DFT results

At the DFT-PBEsol level, Ta2NbN3 [#174] (+1% biaxial strain in (10-10), no Poisson relaxation) shows an energy relative to the unstrained cell of 5.062 meV/atom and a mean in-plane stress, positive in tension of 7.359 GPa.
At the DFT-r2SCAN level, Al2Zr2O7 [#12] shows a density of 4.196 g/cm³ and a mean distance to the nearest neighbour of 1.809 Å.
According to DFT-r2SCAN, MnVO3 [R3c] has a formation energy of -2.40 eV per atom.
At the r2SCAN+SOC level, TiWAl6 [#123] shows a volume of 15.1 Å³ per atom.
According to DFT-PBEsol, Ga3P2As [P3m1] has a volume of 20.9 Å³ per atom.
At the MACE-MPA-0 (machine-learned potential) level, a two-dimensional crystal of MoTe2 (molybdenum ditelluride) (+0.5% in-plane biaxial strain) shows a lowest optical phonon at the zone centre (negative if imaginary) of 110.0 cm⁻¹.
At the DFT-PBE level, SnGeO4 [Pmn21] shows a mean electron effective mass of 0.17 electron masses.
At the DFT-PBEsol level, Fe4MgPb [#187] (at 10 GPa) shows a density of states within about 0.2 eV of the Fermi level of 1.004 states/eV per atom, a spin polarisation near the Fermi level of -51.42 % and a largest spin moment on one atom of 2.360 μB.
At the DFT-PBEsol level, WZ gallium arsenide shows a volume of 22.7 Å³ per atom. When GaAs (F-43m) is measured, the volume is 22.59 Å³/atom (diffraction).
According to DFT-PBEsol, Ru (ruthenium) [#229] (remark: doubtful: the cell is unstable against strain in DFT) has an elastic constant C11 of 63.38 GPa, an elastic constant C12 of 447.1 GPa and an elastic constant C44 of 190.9 GPa.
According to DFT-PBEsol, C5Si3 [#156] has a formation energy of 0.49 eV per atom.
At the DFT (LDA) level, Ge2SSe [#166] shows a bulk modulus of 73 GPa.
At the DFT (LDA) level, LaFe2AsN [#63] (under biaxial strain of -1% in the (100) plane) shows a density of states within about 0.2 eV of the Fermi level of 0.580 states/eV per atom.
According to DFT-PBE, SnSi11 [Cm] (remark: doubtful: the gap is so narrow that the bands may be inverted) has a hole mass (harmonic mean over directions) of 0.214 m_e.
According to DFT-PBE, GaInAsN [#160] (remark: doubtful) has a mean Fermi velocity of 3.465 10⁵ m/s.
At the DFT (LDA) level, WMo3Te8 [P-6m2] (-3% uniaxial strain along [11-20]) shows a volume of 23.9 Å³ per atom.
At the SevenNet-l3i5 (machine-learned potential) level, CoCuSn8 [#21] shows a formation energy of -0.04 eV per atom.
At the DFT-PBE level, Ca2OTe [#166] shows a formation energy of -1.98 eV per atom.
According to HSE06@PBE, InAlN2 [P3m1] has a calculated band gap of 2.05 eV. As measured, Al0.5In0.5N (alloy, wurtzite, P63mc) has an optical gap of 2.56 eV (film, sputtered on sapphire, degenerate n-type 10^20-10^21 cm-3, Burstein-Moss shifted).
At the GFN1-xTB (tight binding) level, zinc-blende AlP [F-43m] (-1.6% uniaxial strain along [110]) shows an energy relative to the unstrained cell of 1.756 meV/atom and a uniaxial stress, positive in tension of -1.681 GPa.
According to DFT-PBE, ScIn2GaN4 [#156] (at 10 GPa) has a volume of 13.7 Å³ per atom.
At the DFT-r2SCAN level, TiNbN2 [#123] (under biaxial strain of +1.6% in the (110) plane) shows a volume of 10.4 Å³ per atom.
At the PBE+U level, RbNiSiO4 [#33] shows a largest spin moment on one atom of 2.140 μB.
At the DFT (LDA) level, BiFeO3 (bismuth ferrite) [#161] (under biaxial strain of -1% in the (10-10) plane) shows a spin polarisation near the Fermi level of -67.28 %, a largest spin moment on one atom of 2.108 μB, an energy relative to the unstrained cell of 1.400 meV/atom and a mean in-plane stress, positive in tension of -1.763 GPa. When unstrained BiFeO3 (rhombohedrally distorted perovskite, R3c) is measured, the ordered moment is 4.11 μB (single crystal, for Fe).